NbTa5C3 (P3m1, No. 156); r2SCAN; lattice constant a: 6.228 Å; lattice constant c: 14.85 Å
HfSe3 (P21/m); HSE06+D3; lattice constant a: 5.367 Å; lattice constant b: 3.709 Å; lattice constant c: 9.606 Å; density: 7.273 g/cm³; mean distance to the nearest neighbour: 2.518 Å; mean distance from Hf to its 8 nearest neighbours: 2.746 Å; vs lab value: a = 5.379 Å (295 K, powder X-ray diffraction, on the paper's own axes)
Cu2BeCl4 (I-42m, No. 121); r2SCAN; lattice constant a: 5.377 Å; lattice constant c: 9.713 Å
chalcopyrite MgSiAs2 (I-42d, No. 122), Ag-for-Si substitution, on 1 of 16 sublattice sites; HSE06; lattice constant a: 5.923 Å; lattice constant c: 10.78 Å; mean distance from the doped site to its 4 nearest neighbours: 2.567 Å; change in volume per atom: 0.926 %